DFT results

| Crystal | Symmetry | experimental value | Method | V/N [Å³/atom] |
|---|---|---|---|---|
| AgSc2Se4 | Fd-3m | - | r2SCAN+rVV10 | 24.6 |
| LiCa3PtO6 | R-3c | - | r2SCAN | 12.0 |
| Ti2FeCo | P4/mmm | - | r2SCAN | 13.3 |
| ScNiRh4In2 | P4/mmm | - | r2SCAN | 15.4 |
| Ni2ZrTe3 | P2_1/m | - | r2SCAN+rVV10 | 23.9 |
| Ca2Pd3Ga5 | Ibam | - | r2SCAN | 18.7 |
| NaLiHgO2 | P3m1 | - | r2SCAN | 12.6 |
| ZrNiCuIn | F-43m | - | r2SCAN | 15.8 |
| C10H4Cl5NO2S | P-1 | volume = 15.86 Å³/atom (294 K, diffraction) | r2SCAN+rVV10 | 14.8 |
| C4H18CaCl2O8 | C2/c | volume = 9.49 Å³/atom (293 K, diffraction) | r2SCAN+rVV10 | 9.0 |
| Y3Ag3In8 | Immm | - | r2SCAN | 23.4 |
| V3Co2Rh3 | Immm | - | r2SCAN | 12.8 |
| RbMnZnH6 | P-6m2 | - | r2SCAN | 11.6 |
| FrSb2S4 | P-1 | - | r2SCAN+rVV10 | 28.9 |
| Ba6Ag2As | P2_1/c | - | r2SCAN | 48.8 |
| C5H4NI | Fdd2 | volume = 13.40 Å³/atom (143 K, diffraction) | r2SCAN+rVV10 | 12.7 |
| C8H5CrNO3 | P2_1/c | - | r2SCAN+rVV10 | 10.8 |
| Ca2Rh2In | P4/mbm | - | r2SCAN | 21.5 |
| CsNaThO3 | P2_1/m | - | r2SCAN | 21.5 |
| CuAg4Ga2 | Cmmm | - | r2SCAN | 16.9 |
| BaFe2F7 | P2_1/c | - | r2SCAN+U | 13.6 |
| Ga5As2PS3 | Pmm2 | - | r2SCAN | 22.4 |
| NiAs-type FeN | - | volume = 7.29 Å³/atom (diffraction) | r2SCAN | 8.7 |
| Ca6Au3N | P2_1/c | - | r2SCAN | 25.9 |